DFT results

Ni2FeBa2N2 in Cmce was studied in r2SCAN, where its maximum local magnetic moment equals 2.45 μB, its μ_0M equals 0.00 T, its absolute spin polarisation at the Fermi level equals 0.00 % and its energy of the lowest non-ferromagnetic order relative to the ferromagnetic state equals -11 meV per magnetic atom. NbYF6 in Cmmm was studied in r2SCAN, where its atomic volume equals 18.6 Å^3/atom. Within r2SCAN, SnMn3Nb12(201) surface in Fm-3 is found to have a surface energy of 2.34 J m⁻². Within r2SCAN, the (10-10) surface of WRe2Os2C2 in P63/mmc is found to have a work function of 5.10 eV. aluminum monofluoride in I4mm was studied in r2SCAN, where its magnetization M equals 0.00 Bohr magnetons per atom. As measured, V2O5 (Pmmn) has a smallest direct gap of 2.3 eV (powder, diffuse reflectance). Within HSE06, gamma′-V2O5 in Pnma is found to have a theoretical E_g (direct) of 3.33 eV. KAg4Fe3F14 in R-3m was studied in r2SCAN (remark: the magnetic order is undecided), where its maximum local magnetic moment equals 3.94 μB, its μ_0M equals 0.18 T and its energy of the lowest non-ferromagnetic order relative to the ferromagnetic state equals -73.1 meV per magnetic atom. silver metasilicate in Cmc21 was studied in r²SCAN+rVV10, where its formation energy per atom equals -1.57 eV per atom. In5Ge3 in P-4m2 was studied in PBEsol, where its theoretical density equals 6.62 g/cc and its DOS at the Fermi level equals 0.33 per eV per atom. BiAlK in C2/m was studied in r2SCAN, where its theoretical E_g (direct) equals 0.78 eV. Within r²SCAN+rVV10, Hg3MgO4 in C2 is found to have an atomic volume of 14.2 Å^3/atom. Bi4RhScBa3 in Cm was studied in r2SCAN, where its magnetization M equals 0.00 Bohr magnetons per atom. Sn2Co5Ti5C3 in I4/mmm was studied in r2SCAN, where its atomic volume equals 12.3 Å^3/atom. Rb3AsSe4 in Pnma (start: r²SCAN) was studied in GW (G0W0 from r²SCAN), where its theoretical bandgap equals 3.21 eV. Ru27TaSi26 in Pm-3m was studied in r2SCAN, where its theoretical density equals 8.95 g/cc, its E_hull (compound itself excluded from the hull) equals 19 meV per atom, its cohesive energy equals 6.18 eV per atom and its DOS at the Fermi level equals 0.12 per eV per atom. Re3W(111) surface in P42/mmc was studied in r2SCAN, where its surface energy equals 3.42 J m⁻². Within a test of r²SCAN's magnetic order (no splitting calculated), titanium borate in C2/c (remark: not an altermagnet) is found to have an average altermagnetic spin splitting (HSE06) of 0.000 eV. Within r2SCAN, V2BaSb2 in Pnma is found to have a theoretical bandgap of 0.00 eV. Within r2SCAN, AlV2 in I4/mmm (remark: the magnetic order is undecided) is found to have a magnetization M of 0.00 Bohr magnetons per atom. Within r2SCAN, ZnHgSe2 in C2/c is found to have a magnetization M of 0.00 Bohr magnetons per atom. Mn7V2Nb3 in P4/mmm was studied in r2SCAN, where its shear modulus G equals 70 GPa and its Young's modulus equals 174 GPa. bismuth in R-3 was studied in r²SCAN+rVV10, where its magnetization M equals 0.00 Bohr magnetons per atom. GaTlCs2O4 in I-4 was studied in r²SCAN+rVV10, where its B_0 equals 58 GPa. Within r²SCAN+rVV10, NbLaS4 in P21/c is found to have an atomic volume of 23.6 Å^3/atom. Within r2SCAN, CrAgIn8 in Pm-3m is found to have a theoretical density of 6.80 g/cc, a cohesive energy of 2.47 eV per atom and a DOS at the Fermi level of 0.55 per eV per atom. Cu3Na2O4 in Pnma was studied in r²SCANh (remark: the magnetic order is undecided), where its magnetization M equals 0.11 Bohr magnetons per atom. Within r2SCAN, Nb7TaAl8O32 in P2 is found to have a B_0 of 252 GPa. Within r²SCAN+DMFT at 600 K with a fixed double counting, paramagnetic, KTi(CN2)2 in R-3m (double counting: fixed, bands: r2scan, kelvin: 600) is found to have a maximum persistent local magnetic moment along one axis in the paramagnetic state (DMFT) of 0.95 μB and a largest equal-time local moment along one axis in DMFT of 1.45 μB. BaMgMoO5 in P21/c was studied in r2SCAN, where its magnetization M equals 0.00 Bohr magnetons per atom. Within r2SCAN, LaY2H6 in I4/mmm is found to have a weight fraction released as H2 in the first step of 0.62 %. Ru2Co in P-3m1 was studied in r2SCAN, where its theoretical density equals 11.34 g/cc, its E_hull (compound itself excluded from the hull) equals 79 meV per atom, its cohesive energy equals 5.69 eV per atom and its DOS at the Fermi level equals 0.90 per eV per atom. Within r2SCAN, AlFeRe4B2 in P-6m2 is found to have a shear modulus G of 134 GPa and a Young's modulus of 345 GPa.